First-principles data

Task: estimate the SevenNet-l3i5 (machine-learned potential) result for CrAu4Mg3 [I4/mmm, #139] (remark: not the ground state; doubtful: it relaxed to a cell whose proportions differ from the given one's by over 8%).
Answer: bulk elastic modulus 83 GPa

Q: What does HSE06+D3 give for C6H14N2 [P2_1/c, #14] (+1.5% (001) biaxial strain)?
A: The first-shell C bond distance (max.) is 1.105 Å.

Task: estimate the SevenNet-l3i5+D3(BJ) (machine-learned potential) result for Mg2GeTe4 [I-42m, #121] (remark: doubtful: it relaxed to a cell whose proportions differ from the given one's by over 8%).
Answer: bulk elastic modulus 25 GPa

Q: What does DFT-LDA give for MnGe [P6/mmm, #191] (spin-polarized, FM)?
A: The DOS within ~0.4 eV of EF is 0.690 states/eV per atom, the spin polarization P close to the Fermi level is 19.14 % and the largest local magnetic moment (spin contribution) is 2.079 μ_B.
As measured, MnGe (B20 cubic, P213) has an ordered moment of 1.83 μB (for Mn, 10 K, neutron powder diffraction).

Q: What does PET-OMAD-S+D3(BJ) (machine-learned potential) give for Li2InGaSe2Te2 [Fmm2, #42]?
A: The atomic volume is 25.9 Å³/atom.

Q: What does r2SCAN meta-GGA give for Ca4AgTiN2 [Amm2, #38] (same cell size and shape as Ca4AgSnN2)?
A: The average nearest-neighbor distance is 2.468 Å and the mean Ti-site bond distance (CN = 2) is 2.726 Å.

Q: What does mBEEF give for Ga2Al2BAs5 [R3m, #160] (uniaxially strained by -1.2% along [0001])?
A: The calculated direct band gap is 0.505 eV.

Q: What does r²SCAN+SOC give for Hf3Ta4N7 [C2/m, #12]?
A: The atomic volume is 11.1 Å³/atom.

Q: What does PBEsol+D3(BJ) give for Al5As4Bi [I-4, #82]?
A: The harmonic average of the effective mass of holes over crystal directions is 0.194 m_e.

Q: What does HSE06 hybrid DFT give for Cs2CuAuCl6 [I4/mmm, #139]?
A: The calculated band gap is 1.46 eV.

Task: estimate the WC result for TiHf2VO8 [C222, #21] (-1% (100) biaxial strain).
Answer: DOS within ~0.4 eV of EF 0.282 states/eV per atom, spin polarization P close to the Fermi level 94.12 % and largest local magnetic moment (spin contribution) 0.914 μ_B

Q: What does rev-vdW-DF2 give for MgCdPb2O4 [Pmm2, #25]?
A: The softest optical mode frequency at q = 0 (negative if unstable) is 28.44 cm^-1, the strong optical absorption onset E_onset at 10 μm⁻¹ is 2.095 eV, the reflectance R at λ = 589 nm is 30.61 %, the real refractive index (589 nm) is 3.397, the extinction coefficient at 589 nm is 0.498 and the real refractive index (193 nm) is 1.641.

Q: What does SevenNet-0 (machine-learned potential) give for Pb2MgZnTe4 [Pmmm, #47] (remark: without LO-TO splitting)?
A: The highest phonon wavenumber at q = 0 (without LO–TO splitting) is 154 cm^-1.

Q: What does r2SCAN meta-GGA give for SmZn2Ge2 [I4/mmm, #139] (same cell size and shape as SmAg2Ge2)?
A: The net magnetic moment μ is 1.20 μ_B/atom.

Task: estimate the rVV10 result for C6H4ClNO2 [P-1, #2] (at a pressure of 3 GPa).
Answer: calculated band gap 2.98 eV

Task: estimate the SevenNet-l3i5 (machine-learned potential) result for Ga4GeO4 [Cmc2_1, #36].
Answer: atomic volume 17.9 Å³/atom